Calculated properties

formula	symmetry	case	method	remark	result	measured
orthorhombic CeNi2Zr	Pmmn, #59	-	r2SCAN meta-GGA	the magnetic order is undecided	largest atom-resolved magnetic moment 0.56 μ_B; saturation magnetization 0.11 T; absolute value of the spin polarization at EF 26 %; ferromagnetic stabilization energy relative to the lowest competing magnetic order 0.0 meV per magnetic atom	-
Zr3AlC2 MAX phase	P63/mmc	interstitial He	DFT (PBEsol)	-	He binding energy (one added atom) -1.06 eV; ΔV_rel(He_i) 2.8 Å³; M_tot(host cell + one He atom) − M_tot(host cell) 0.00 μ_B	-
Na2CoIrS4	R-3m	(01-18) surface, no spin	r2SCAN+rVV10	-	surface energy σ 0.73 J m-2	-
orthorhombic CoB (cobalt monoboride)	Cmcm, #63	pH: 7	a Pourbaix diagram (r2SCAN, with tabulated energies of ions and oxides)	-	energy above the Pourbaix hull at pH = 7 and E = 1.23 V 4.48 eV per atom; mole fraction of constituent elements other than O and H leached or evolved as gas at 1.23 V, pH 7 50 %; volume of oxygen-bearing solid decomposition products relative to the original volume at 1.23 V and pH 7 2.0	-
Au3In2Bi	Cmcm	(010) surface	r2SCAN+rVV10	-	workfunction 4.26 eV	-
millerite-type nickel monoselenide	-	-	r2SCAN meta-GGA	-	mean atomic volume 16.0 Å3/atom	NiSe (P63/mmc): volume 15.51 Å³/atom (diffraction)
MgInBr3	Pnma	-	HSE06 hybrid DFT	-	theoretical band gap Eg 2.45 eV	-
CrVO4-type indium orthophosphate	Cmcm, #63	-	r2SCAN meta-GGA	-	E_form -2.25 eV per atom	-
trigonal Al4As4Mg	P-3m1, #164	-	r2SCAN meta-GGA	-	theoretical density 3.60 g/cm³; E_hull (compound itself excluded from the hull) 108 meV/atom; E_coh 3.57 eV per atom	-
cubic Be4N12P6Se	I-43m, #217	-	r2SCAN meta-GGA	-	theoretical density 3.22 g/cm³; E_coh 5.03 eV per atom	-
tetragonal IrKP	P4/nmm, #129	(0 0 1) facet	r2SCAN+rVV10	-	surface energy σ 0.21 J m-2	-
orthorhombic CaNiSi	Pnma, #62	-	r2SCAN meta-GGA	-	magnetization M 0.00 μB per atom	-
LuZrF7	P-421m	-	r2SCAN meta-GGA	-	theoretical direct band gap 6.34 eV	-
CaPtF6	R-3	-	r2SCAN meta-GGA	-	E_form -2.59 eV per atom	-
HgZr2TiS6	P-3m1	(0001) surface	r2SCAN meta-GGA	-	valence band maximum below the vacuum level 5.98 eV	-
La2MgNiO6	R-3	element: O, temperature: 1200, vacancies: 2	PET-MAD, by classical dynamics	an upper limit	log10 O self-diffusivity (or upper limit) in MD simulations with a universal machine-learned force field at T = 1200 K and 2% O-site vacancy concentration -7.74 cm²/s; log₁₀ σ_O (ionic, 1200 K, 2% of O sites vacant, universal-potential MD, value or upper limit) -2.25 S/cm	-
SrSm2Al2O7	I4/mmm	-	r2SCAN meta-GGA	4f moments left out	magnetization M 0.00 μB per atom	-
trigonal Mg2PoTe	P3m1, #156	-	r2SCAN+rVV10	-	volumetric elastic modulus 36 GPa; rigidity modulus 12 GPa; Young's modulus 31 GPa	-
H2N-Si-Si-CH3 dimer structure	-	-	DFT (PBE)	-	destabilisation due to strain and steric congestion 0.19 eV per dimer; IP 3.73 eV	-
triclinic YPS4 (yttrium thiophosphate)	P-1, #2	(0 0 1) facet	r2SCAN+rVV10	-	surface energy σ 0.12 J m-2	-
CsNa2YCl6	Pc	-	r2SCAN+rVV10	-	theoretical band gap Eg 5.68 eV	-
monoclinic HfZr2	C2/m, #12	(1 0 1) facet	r2SCAN meta-GGA	-	surface energy σ 1.90 J m-2	-
SrMg2N2	P-3m1	-	r2SCAN meta-GGA	-	magnetization M 0.00 μB per atom	-
hexagonal HfPt3	P63/mmc, #194	-	r2SCAN meta-GGA	-	theoretical band gap Eg 0.00 eV	-
ZrAl4	Cmmm	interstitial H	r2SCAN meta-GGA	-	H binding energy (one added atom) -0.48 eV; ΔV_rel(H_i) 14.0 Å³; M_tot(host cell + one H atom) − M_tot(host cell) 0.00 μ_B	-
CuAlTe2	P-4m2	-	r2SCAN meta-GGA	-	magnetization M 0.00 μB per atom	-
rhombohedral AsI3 (arsenous iodide)	R-3, #148	-	HSE06+D3	-	mean atomic volume 35.7 Å3/atom	volume 40.19 Å³/atom (diffraction)
LiScO2	R-3m	-	r2SCAN meta-GGA	-	magnetization M 0.00 μB per atom	-
orthorhombic Na2O2Pt	Immm, #71	-	GW (G0W0 from r2SCAN)	-	theoretical band gap Eg 3.62 eV	-
MoS2, doped with 10^19 cm⁻³ Nb, grown at 700 °C with anion share 0.3	-	-	r2SCAN	-	common logarithm of the number of holes per cubic centimeter 18.46; log10 of the solubility limit in cm⁻³ 20.13; supersaturation of the dopant -0.513 eV	-
RbTlF2	P4/nmm	-	HSE06 hybrid DFT	-	theoretical direct band gap 4.74 eV	-
hexagonal CdSO4 (anhydrous cadmium sulfate)	P6222, #180	-	r2SCAN meta-GGA	-	magnetization M 0.00 μB per atom	-